Calculated properties

* Cd2SeTe [P3m1]: DFT-PBE lattice constant a 4.518 Å, lattice constant c 7.394 Å, density 5.481 g/cm³, mean distance to the nearest neighbour 2.725 Å
* Ni4AgCuSn2 [R-3m], +1.6% uniaxial strain along [1-100]: PET-OMat-S (machine-learned potential) energy relative to the unstrained cell -0.042 meV/atom, uniaxial stress, positive in tension -0.096 GPa
* alpha-LiH2N [I-4]: HSE06@PBE calculated band gap 4.79 eV
* BaSrRu2O6 [Imm2], -1.5% uniaxial strain parallel to [010]: SevenNet-0 (machine-learned potential) energy relative to the unstrained cell 1.175 meV/atom, uniaxial stress, positive in tension -1.913 GPa
* HfZrSe2Te2 [P2/m]: DFT-r2SCAN volume 29.9 Å³/atom
* TiCo [P-6m2]: SevenNet-l3i5 (machine-learned potential) (remark: doubtful: it relaxed to a cell whose proportions differ from the given one's by over 8%) formation energy -0.28 eV/atom; vs expt.: TiCo (Pm-3m): formation enthalpy -82.6 kJ/mol (298 K, direct synthesis calorimetry)
* Bi2FeAlO6 [R-3], biaxially strained by -1% in the (0001) plane: DFT-PBE (remark: doubtful) mean electron effective mass 2.87 m_e
* InGa2P3 [Imm2]: HSE06@PBE calculated band gap 2.09 eV
* PMnO3 [P4mm]: rev-vdW-DF2 (remark: not the ground state; doubtful) density of states within about 0.4 eV of the Fermi level 0.655 states/eV per atom
* Ba3Bi2O6 [I4/mmm], constrained to the Ba3In2O6 lattice: optB86b-vdW calculated band gap 0.69 eV
* ZrRuN2 [R-3m]: BLYP volume 11.3 Å³/atom
* LuCoSn4 [Cmmm]: DFT-PBE lattice constant a 4.375 Å, lattice constant b 28.57 Å, lattice constant c 4.387 Å